formula; symmetry; case; theory; result; measured
ordered Mg0.5Zn0.5S; #115; (001) plane strained biaxially by -0.75%; LDA; average volume per atom 20.0 Å^3/atom; -
Ni2RhAl4; #166; constrained to the Ir2RhAl4 lattice; N12; DOS within ~0.2 eV of E_F 0.300 states/eV per atom; -
ScMn3Pd12; #123; -; r²SCAN; magnetization M 0.91 Bohr magnetons per atom; -
LaFeO3; R-3c; spins 90° spiral; r²SCAN; largest on-site spin moment 3.866 μB; LaFeO3 (orthorhombic perovskite, Pnma): ordered moment 4.6 μB (for Fe)
Zr3Rh2PdAlIn2; Amm2; -2% biaxial strain in the (001) plane; r²SCAN; calculated VBM–CBM gap 0.00 eV; -
Bi2Si2O7; #12; (001) plane strained biaxially by +1%; HSE06; calculated VBM–CBM gap 3.41 eV; -
MnPd4Cu; #2; -; MACE-MPA-0 (machine-learned potential); heat of formation -0.18 eV atom⁻¹; -
carbon dioxide; #60; (100) plane strained biaxially by -1.5%; r2SCAN+D3(BJ); average volume per atom 14.0 Å^3/atom; unstrained CO2 (Pa-3): volume 14.82 Å³/atom (150 K, diffraction)
BaVMnP2; #119; -; PET-OMat-S (machine-learned potential); average volume per atom 20.1 Å^3/atom; -
Pb3Sc4O9; #146; -; PBEsol; CBM effective mass 0.47 m0; -
barium digermanide; #191; -; PBEsol+SOC; "DOS within ~0.2 eV of E_F 0.474 states/eV per atom; average Fermi velocity 5.340 10⁵ m/s; structural energy difference relative to the I41/amd form 35.39 meV per atom"; -
TiNi7; #187; constrained to the VNi7 lattice; mBEEF; magnetization M 0.32 Bohr magnetons per atom; -
Ti5Ru7; P-3m1; -; r²SCAN; DOS within ~0.4 eV of E_F 1.025 states/eV per atom; -
CrPt3; #139; spins antiparallel between neighbouring (100) planes; r²SCAN; magnetization M 0.00 Bohr magnetons per atom; Cr0.25Pt0.75 (Pm-3m): saturation moment per atom 0.63 μB (spontaneous magnetization)
TiNbRh6In4; Cmmm; -; r²SCAN; heat of formation -0.56 eV atom⁻¹; -
TiRhCoGe; #160; (0001) plane strained biaxially by +0.8%; PBEsol; calculated VBM–CBM gap 0.30 eV; -